First-principles data

Crystal; Space group; Theory; Volume [Å³/atom]; experiment
ilmenite CoTiO3; -; PBE+U; 10.6; volume = 10.31 Å³/atom (diffraction)
indium chloride InCl3; C2/m; HSE06; 31.9; -
anatase TiO2; -; BLYP; 12.0; volume = 11.36 Å³/atom (diffraction)
barium tin sulfide BaSnS2; P21/c; r2SCAN; 29.9; volume = 28.57 Å³/atom (diffraction)
erbium silicide ErSi; Cmcm; r2SCAN+D3; 20.5; volume = 20.49 Å³/atom (diffraction)
FeSi-type OsSi; P213; PBE0; 13.3; volume = 13.22 Å³/atom (diffraction)
tetragonal TiRh; -; LDA; 14.1; volume = 14.60 Å³/atom (diffraction)
Sb2O3; Fd-3m; r2SCAN+rVV10; 17.1; volume = 17.10 Å³/atom (diffraction)
Gd-Ag compound GdAg2; I4/mmm; r2SCAN; 21.8; volume = 21.84 Å³/atom (diffraction)
Hf3Ge2; P4/mbm; r2SCAN; 18.7; -
T′-Nd2CuO4; I4/mmm; SCAN; 13.5; volume = 13.45 Å³/atom (20 K, diffraction)
ZrSiO4; I41/amd; HSE06+D3; 10.7; volume = 10.88 Å³/atom (diffraction)